First-principles data

Formula  Space group  Case  Theory  Remark  Result  experiment
AgTaS3  Cmcm  Nb substituting for Ta, 1 in 6  DFT-PBEsol  -  substitution energy 0.01 eV  -
Ba2Si3Ge  Imm2  (010) surface, 9.4 Å film  DFT-PBE  doubtful: it includes the strain energy of another functional's geometry  surface energy σ 0.67 J m⁻²  -
Sb2OS2  C2/m, monoclinic  -  HSE06@PBE  -  calculated bandgap energy 1.90 eV  -
covellite CuS  P63/mmc  neutral S vacancy (5-fold site), 36-atom cell  DFT-PBE  -  density of electronic states g(E) within roughly 0.4 eV on either side of the Fermi level 0.375 states/eV per atom  -
BaCO3  Pnma  (001) surface, 17.7 Å film  HSE06@PBE  -  electron affinity 0.55 eV  -
AuCu3Sn4  C2/m  (010) surface, 10.5 Å film  DFT-PBEsol  -  surface energy σ 0.92 J m⁻²  -
ordered InTe0.5Se0.5  R3m, rhombohedral  -  PBE+D3(BJ)  -  cell volume per atom 32.1 A^3/atom  -
In2GaAl3P6  Cm, monoclinic  -  DFT-PBE  -  direction-averaged optical dielectric constant 9.399; directionally averaged long-wavelength refractive index 3.066  -
FeB4  Pnnm, orthorhombic  (010) face, slab thickness = 10.5 Å  DFT-PBE  -  density of electronic states g(E) within roughly 0.2 eV on either side of the Fermi level 0.259 states/eV per atom  -
MnP-type NiGe  -  (010) face, slab thickness = 5.2 Å  MACE-MPA-0 (machine-learned potential)  -  surface energy σ 1.37 J m⁻²  -
CsGaS2-mC16  C2/c  -  MACE-MPA-0+D3(BJ) (machine-learned potential)  -  cell volume per atom 30.7 A^3/atom  volume 30.83 Å³/atom (diffraction)
Hf2S2SeTe  -  isolated sheet  DFT-PBE  -  VBM depth below vacuum 4.89 eV  -
TiN  P63/mmc, hexagonal  neutral titanium monovacancy, supercell of 36 atoms, under nitrogen-rich conditions  SCAN  doubtful: it includes the strain energy of another functional's geometry  E_f 0.55 eV  -
LaYNb2O8  C2  neutral Cu interstitial, 24-atom cell  DFT-PBEsol  -  calculated maximum gap around the Fermi energy 1.916 eV; calculated highest occupied to lowest unoccupied eigenvalue gap 0.000 eV  -
As2SbTe3  P3m1, trigonal  -  DFT-PBE  -  calculated highest occupied to lowest unoccupied eigenvalue gap 0.069 eV  -
CoPd3Ni2  C2/m, monoclinic  -  PET-OMat-S (machine-learned potential)  without LO-TO splitting  highest optical phonon frequency at Γ 249 cm^-1  -